{"compound": "Ca1 O6 V2", "space_group": "C2/c, #15", "system": "point defect Sn_V, site fraction 1/8", "method": "DD-RSH-CAM", "computed width of the largest electronic gap close to E_F [eV]": 5.785, "computed energy separation between the highest filled and lowest empty states [eV]": 5.785, "total magnetization of the cell [Bohr magnetons]": 1, "highest spin moment of any atom [Bohr magnetons]": 0.886}
{"compound": "Cd3 Mg3 S2 Se4", "space_group": "P3m1, #156", "system": "point defect Hg_Cd (next to 3 S and 1 Se), site fraction 1/12", "method": "SG4", "computed width of the largest electronic gap close to E_F [eV]": 0.976, "computed energy separation between the highest filled and lowest empty states [eV]": 0.976}
{"compound": "Ba2CaPd3O6", "space_group": "Fmmm", "system": "Bi substituting for Pd (site 2 of 2), 1 in 6", "method": "r2SCAN+D3(BJ)", "computed width of the largest electronic gap close to E_F [eV]": 0.406, "computed energy separation between the highest filled and lowest empty states [eV]": 0.221}
{"compound": "Ge1 S2", "space_group": "Pc, #7", "system": "point defect Pb_Ge (site 1 of 6), site fraction 1/12", "measured": "undoped Ge1 S2 (phase not stated): band gap = 3.4 eV", "method": "DD-RSH-CAM", "computed width of the largest electronic gap close to E_F [eV]": 3.091, "computed energy separation between the highest filled and lowest empty states [eV]": 3.091}
{"compound": "Ba2 La1 O6 Ru1", "space_group": "R-3, #148", "measured": "Ba2 La1 O6 Ru1 (P-1): ordered moment = 1.96 μB (powder, for Ru, neutron diffraction)", "method": "ωB97X", "remark": "not the ground state", "computed width of the largest electronic gap close to E_F [eV]": 7.410, "computed energy separation between the highest filled and lowest empty states [eV]": 7.410, "highest spin moment of any atom [Bohr magnetons]": 2.274}
{"compound": "TiP2O6F2", "space_group": "P-3", "system": "Sb substituting for P, 1 in 6", "method": "r2SCAN+rVV10", "computed width of the largest electronic gap close to E_F [eV]": 3.447, "computed energy separation between the highest filled and lowest empty states [eV]": 3.447}
{"compound": "Al1 Cl4 Hg2 In1", "space_group": "Cm, #8", "method": "HSE06", "computed width of the largest electronic gap close to E_F [eV]": 1.532, "computed energy separation between the highest filled and lowest empty states [eV]": 1.532}
{"compound": "ZnIr2Se4", "space_group": "I41/amd", "system": "P substituting for Se, 1 in 16", "method": "r²SCAN", "computed width of the largest electronic gap close to E_F [eV]": 0.731, "computed energy separation between the highest filled and lowest empty states [eV]": 0.000}
{"compound": "SrCaNI", "space_group": "R3m", "system": "neutral Ca interstitial, 28-atom cell", "method": "PBEsol", "remark": "doubtful: the moment doesn't fit the electron count, so bands are partly filled on this k-mesh", "computed width of the largest electronic gap close to E_F [eV]": 1.586, "computed energy separation between the highest filled and lowest empty states [eV]": 0.000}
{"compound": "Cd4 Mg3 S6 Se1", "space_group": "Cm, #8", "system": "point defect Bi_S (site 2 of 6), site fraction 1/12", "method": "PBEsol", "remark": "doubtful: it relaxed to a cell whose proportions differ from the given one's by over 8%", "computed width of the largest electronic gap close to E_F [eV]": 0.595, "computed energy separation between the highest filled and lowest empty states [eV]": 0.000}
{"compound": "Ba2 La1 O6 Ta1", "space_group": "C2/m, #12", "system": "point defect Pb_Ta, site fraction 1/4", "method": "B1WC", "computed width of the largest electronic gap close to E_F [eV]": 3.400, "computed energy separation between the highest filled and lowest empty states [eV]": 0.000, "total magnetization of the cell [Bohr magnetons]": 0.996, "highest spin moment of any atom [Bohr magnetons]": 0.140}
{"compound": "H6 Ir1 Mg1 Na1", "space_group": "F-43m, #216", "system": "point defect Mn_Ir, site fraction 1/4", "method": "HSE06", "remark": "doubtful", "computed width of the largest electronic gap close to E_F [eV]": 2.886}
{"compound": "Mg1 N2 Zr1", "space_group": "Pnma, #62", "system": "point defect Al_Mg, site fraction 1/8", "method": "HSE06", "computed width of the largest electronic gap close to E_F [eV]": 2.168, "computed energy separation between the highest filled and lowest empty states [eV]": 0.000}
{"compound": "Cu2 Mn1 S4 Si1", "space_group": "I-42m, #121", "system": "point defect In_Si, site fraction 1/5", "method": "HSE06", "computed width of the largest electronic gap close to E_F [eV]": 2.166, "computed energy separation between the highest filled and lowest empty states [eV]": 0.000, "total magnetization of the cell [Bohr magnetons]": 24, "highest spin moment of any atom [Bohr magnetons]": 4.472}
{"compound": "Ba1 O4 Sn1 Sr1", "space_group": "Cmcm, #63", "system": "point defect Na_Sr, site fraction 1/6", "method": "HSE06", "computed width of the largest electronic gap close to E_F [eV]": 3.983, "computed energy separation between the highest filled and lowest empty states [eV]": 0.091, "total magnetization of the cell [Bohr magnetons]": 1, "highest spin moment of any atom [Bohr magnetons]": 0.143}
{"compound": "Cu2 Mg1 S2 Se2 Si1", "space_group": "C2, #5", "method": "HSE06", "computed width of the largest electronic gap close to E_F [eV]": 2.475, "computed energy separation between the highest filled and lowest empty states [eV]": 2.475}